DFT results

fluorite-type PtSn$_{2}$ (Fm-3m, #225), under biaxial strain of +1.5% in the (111) plane / r2SCAN / cell volume per atom 23.0 Å^3/atom [observed: unstrained PtSn2 (Fm-3m): volume = 22.25 Å³/atom (diffraction)]
Hf$_{2}$Fe$_{2}$In (P4/mbm, #127) / PBEsol / cell volume per atom 16.6 Å^3/atom
UV$_{2}$ (Fd-3m, #227) / r2SCAN+SOC / cell volume per atom 16.0 Å^3/atom
NbO$_{2}$ (Fmm2, #42) / rVV10 / cell volume per atom 12.7 Å^3/atom [observed: NbO2 (I41/a): volume = 11.72 Å³/atom (diffraction)]
AuCuBi$_{2}$O$_{2}$Se$_{2}$ (P-4m2, #115) / TM / cell volume per atom 17.8 Å^3/atom
W$_{2}$SSe$_{3}$ (P3m1, #156) / GFN1-xTB (tight binding) / cell volume per atom 18.3 Å^3/atom
Zn$_{2}$SnSiO$_{6}$ (R3, #146) / HSE06 / cell volume per atom 9.8 Å^3/atom
LiAl$_{2}$B$_{6}$ (P6/mmm, #191) / HSE06 / cell volume per atom 8.3 Å^3/atom
ordered In0.1Ga0.1Al0.8As0.4P0.6 (Pm, monoclinic), -1.5% biaxial strain in the (001) plane / HSE06 / cell volume per atom 21.4 Å^3/atom
Co2O (Pnnm) / PBEsol / cell volume per atom 9.8 Å^3/atom
Zr$_{3}$PdNi$_{3}$As$_{4}$ (Pm, #6) / SOGGA / cell volume per atom 16.1 Å^3/atom
Ba$_{2}$TiSnO$_{6}$ (P4/mmm, #123) / rigid-ion Morse (force field) / cell volume per atom 13.4 Å^3/atom
Cu$_{2}$Pb$_{2}$PBi$_{3}$ (C2, #5) / PET-MAD-S 1.6 (machine-learned potential) / cell volume per atom 29.8 Å^3/atom
Au4Si (P4/nmm) / PBEsol / cell volume per atom 17.3 Å^3/atom
V$_{6}$WFe (Amm2, #38) / PET-OMat-S (machine-learned potential) / cell volume per atom 13.3 Å^3/atom
La$_{3}$Cu (Cmcm, #63) / r2SCAN / cell volume per atom 30.6 Å^3/atom